Task: estimate the DFT-r2SCAN result for a neutral Ag vacancy (site 1 of 3) in CoAg3Al3 [R3m] (28-atom cell).
Answer: DOS within ~0.4 eV of E_F 0.372 states/eV per atom, spin polarisation in the vicinity of the Fermi level -15.43 %, total magnetic moment per cell 6.78 Bohr magnetons and highest spin magnetic moment among all atomic sites 1.805 Bohr magnetons

Task: estimate the DFT-HSE06 result for a (11-20)-oriented surface of intermetallic CoCu3Al6 [P3m1, #156] (film thickness 6.1 Å).
Answer: computed band gap 0.00 eV

Task: estimate the MACE-MPA-0 (machine-learned potential) result for Ba2CaGeTe4 [P2/m, #10].
Answer: cell volume per atom 36.7 Å³/atom

Q: What does DFT-PBEsol give for the neutral selenium vacancy (VSe) in Cs2SeF2Cl4 [I4/mmm, #139] (36 atoms per supercell) (remark: doubtful: the moment doesn't fit the electron count, so bands are partly filled on this k-mesh)?
A: The total magnetic moment per cell is 3.85 Bohr magnetons and the highest spin magnetic moment among all atomic sites is 0.620 Bohr magnetons.

Q: What does r2SCAN+SOC give for yttrium-site strontium (SrY) in yttrium phosphide (YP5) [P2_1/m, #11] (site fraction 1/6)?
A: The substitutional energy is 1.33 eV.

Q: What does HSEsol give for a (100)-oriented surface of ordered Mg0.2Zn0.8Se [I-4, #82] (film thickness 13.5 Å)?
A: The VBM depth below vacuum is 6.36 eV.

Q: What does DFT (LDA) give for zinc chromium oxide (Zn2Cr3O8) [C2/m, #12] (remark: doubtful: it includes the strain energy of another functional's geometry)?
A: The formation energy is -1.99 eV atom⁻¹.

Task: estimate the DFT-PBEsol result for intermetallic La8IrPt5 [I-4, #82].
Answer: DOS within ~0.4 eV of E_F 0.855 states/eV per atom

Q: What does HISS give for the (110) surface of BeO [F-43m] (5.4 Å film)?
A: The computed band gap is 8.11 eV.
As measured, bulk BeO (wurtzite, P63mc) has a band gap of 10.6 eV.

Q: What does HISS give for oxygen-site arsenic (AsO) in cubic perovskite SrTiO3 (site fraction 1/24) (remark: doubtful: the cell's symmetry or starting geometry may have kept it from a lower structure)?
A: The computed largest energy gap near the Fermi level is 1.147 eV and the computed HOMO-LUMO gap is 0.000 eV.
In the lab, undoped SrTiO3 (Pm-3m) shows a band gap of 3.2 eV (bulk).

Q: What does HSE12s give for the (11-20) surface of Na2Li2SrP2 [R-3m] (4.4 Å film)?
A: The computed band gap is 1.08 eV.

Task: estimate the DFT-HSE06 result for a neutral Sr vacancy in SrBiAs [Cmcm] (30-atom cell) (remark: doubtful).
Answer: DOS within ~0.4 eV of E_F 0.324 states/eV per atom